DFT results

## delafossite AgO₂Sc
r²SCAN+rVV10 results
bulk modulus: 141 GPa

## Bi2SiO5 in Cmc21
r²SCAN results
bulk modulus: 75 GPa
experiment: Bi2SiO5 (monoclinic ferroelectric, Cc): bulk modulus = 69 GPa (300 K, high-pressure synchrotron powder XRD)

## CoNi₃ in R3̄m, #166
r²SCAN results
bulk modulus: 223 GPa

## ThO2 in Fm-3m
r²SCAN results
bulk modulus: 200 GPa
experiment: bulk modulus = 193 GPa (fluorite)